Simulation summary

| Compound | Space group | Case | Method | Remark | Calculated band gap [eV] | measured |
|---|---|---|---|---|---|---|
| SrSnF$_6$ (strontium tin fluoride) | Fm$\bar{3}$m | - | r2SCAN0 | - | 9.63 | - |
| wurtzite HgTe | P63mc | - | HSE06+D3 | - | 0.09 | HgTe (zincblende, F-43m): band gap = 0.0 eV (298 K, zero-gap, direct) |
| Zn16Ti5Ge3O32 | C2/m | no spin | r2SCANh | - | 3.08 | - |
| BeHgSi$_2$P$_4$ | I$\bar{4}$ | - | DFT-HSE06 | - | 1.91 | - |
| Li4SiS4 | Cmcm | - | DFT-HSE06 | - | 3.89 | - |
| zircon-type DyVO$_4$ | - | - | DFT-HSE06 | 4f levels left out | 4.48 | band gap = 3.72 eV (powder, diffuse reflectance) |
| Cu$_2$ZnGeTe$_2$S$_2$ | Pmn2$_1$ | - | DFT-r2SCAN | - | 0.73 | - |
| Zn2As2O7 | C2/m | - | DFT-HSE06 | - | 4.21 | - |